- Ti2PtCuIn2 (P-6m2): rSCAN average DOS within approximately ±0.2 eV of the Fermi level 0.756 states/eV per atom
- rhombohedral CsClF6 (R-3), ε_biax = +1.6% in the (0001) plane, all other strains zero: SevenNet-l3i5 (machine-learned potential) energy relative to the unstrained structure 0.625 meV atom⁻¹, average in-plane stress (tensile positive) 0.319 GPa
- monoclinic ordered Mg0.25Zn0.75Te (Pm): MACE-MPA-0 (machine-learned potential) atomic volume 31 A^3/atom
- tetragonal Co2HfSi2 (I4/mmm), biaxially strained by +1.5% in the (100) plane: PET-MAD-S 1.6 (machine-learned potential) energy relative to the unstrained structure 5.857 meV atom⁻¹, average in-plane stress (tensile positive) 4.659 GPa
- tetragonal TaRhZn2 (P4mm): vdW-DF2 average DOS within approximately ±0.2 eV of the Fermi level 0.395 states/eV per atom, Fermi velocity averaged over the Fermi surface 2.562 10⁵ m/s
- Zn2STe (R3m), +3% biaxial strain in the (10-10) plane: HSE06 calculated VBM–CBM gap 0.9 eV [measured: unstrained ZnS0.5Te0.5 (alloy): band gap 2.36 eV]
- hexagonal TiAgAl (P63/mmc), at the lattice parameters of TiPdAl: PBEsol average DOS within approximately ±0.2 eV of the Fermi level 0.815 states/eV per atom
- hexagonal MnCuGa (P63/mmc), biaxially strained by +0.8% in the (11-20) plane: PBEsol lowest zone-center optical phonon frequency (negative if imaginary) 66.25 cm-1
- tetragonal Ti2Si3C5 (I-4m2): r²SCAN unit cell dimension a 3.157 angstrom, lattice parameter c 22.91 angstrom, crystallographic density D_x 3.491 g/cm3, average nearest-neighbor distance 1.932 angstrom
- trigonal W3MoAl2C2 (P3m1): WC average DOS within approximately ±0.2 eV of the Fermi level 0.581 states/eV per atom
- Ca2In3GaTe8 (Pm), +3.6% biaxial strain in the (010) plane: PET-OMat-S (machine-learned potential) lowest zone-center optical phonon frequency (negative if imaginary) 21.20 cm-1
- trigonal Mg2HgZnS4 (P3m1), 4 GPa: r²SCAN+D3(BJ) calculated VBM–CBM gap 1.7 eV
- trigonal ordered Sn0.5Ge0.5Pb2 (P3m1): PBEsol crystallographic density D_x 7.661 g/cm3, average nearest-neighbor distance 2.833 angstrom, unit cell dimension a 4.689 angstrom, lattice parameter c 23.23 angstrom, mean bond length between the Pb site and its 4 nearest neighbours 2.931 angstrom
- trigonal TiMoSeTe3 (P3m1): r²SCAN+rVV10 (remark: without LO-TO splitting) maximum zone-center phonon frequency (no LO-TO splitting) 300 cm-1
- rhombohedral Cs3Rb2AuSb2 (R-3m): N12 (remark: doubtful: it includes the strain energy of another functional's geometry) E_f -0.3 eV per atom
- tetragonal CuBiOTe (P4/nmm), uniaxial [100] strain of -0.75%: PBEsol (remark: without LO-TO splitting) maximum zone-center phonon frequency (no LO-TO splitting) 383 cm-1
- monoclinic Zn4SeS2Te (Cm), uniaxial ε_[100] = +3.6%, ε_⊥ = 0: r²SCAN lowest zone-center optical phonon frequency (negative if imaginary) 55.87 cm-1
- hexagonal SrRuZn (P-6m2): HSEsol (remark: doubtful: it relaxed to a cell whose proportions differ from the given one's by over 8%) lowest zone-center optical phonon frequency (negative if imaginary) 120.1 cm-1
- tetragonal Hf4ZnP (I422): PBEsol E_f -0.7 eV per atom
- 2H-silicon carbide: PET-OMAD-S (machine-learned potential) atomic volume 10 A^3/atom [measured: volume 10.34 Å³/atom (diffraction)]
- BeZn3Se4 (Pm), +1.6% biaxial strain in the (010) plane: SevenNet-l3i5 (machine-learned potential) atomic volume 23 A^3/atom
- hexagonal Ir2B3 (P63/mmc): PBEsol average DOS within approximately ±0.2 eV of the Fermi level 0.227 states/eV per atom
- orthorhombic MgVO3 (Cmcm), biaxially strained by -0.8% in the (100) plane: PBEsol+U calculated VBM–CBM gap 2.6 eV
- tetragonal YPd3P (I4mm): PET-OMAD-S (machine-learned potential) atomic volume 17 A^3/atom
- GaB3N3As (P3m1): PBEsol (remark: without LO-TO splitting) maximum zone-center phonon frequency (no LO-TO splitting) 1080 cm-1
- tetragonal Cs2TlTaSe4 (I-42m): HSE06 E_f -1.1 eV per atom
- orthorhombic Ru2RhNiAl4 (Pmm2), uniaxial [100] strain of -1%: r²SCAN d_max from Rh to its first coordination shell 2.981 angstrom, strain averaged over the two transverse directions 0.272 %
- tetragonal Pb2Hg2ZnS5 (I-4m2): WC calculated min. direct gap 1.018 eV
- IrCu2Ga (P4/mmm): BLYP atomic volume 14 A^3/atom
- hexagonal ZnSc4C2S (P-6m2): PBEsol crystallographic density D_x 3.925 g/cm3, average nearest-neighbor distance 2.418 angstrom, unit cell dimension a 3.352 angstrom, lattice parameter c 13.10 angstrom, mean bond length between the Zn site and its 12 nearest neighbours 3.208 angstrom
- orthorhombic iron monoaluminide (Imma), 4 GPa: PBEsol atomic volume 11 A^3/atom [measured: FeAl (Pm-3m) at ambient pressure: volume 12.32 Å³/atom (diffraction)]
- orthorhombic La3SnO2 (Fmmm): r²SCAN atomic volume 24 A^3/atom